Calculated properties

When Fe2P (space group P-62m) is calculated with OFR2, the enthalpy of formation is -0.4 eV/atom. In experiments on it, the formation enthalpy is -39 kcal/mol (298 K).

We ran DFT (PBEsol) on FeB-type YPt and found that its enthalpy of formation is -1.2 eV/atom. When YPt (Pnma) is measured, the formation enthalpy is -208 kJ/mol (powder, direct synthesis calorimetry at 1473 K).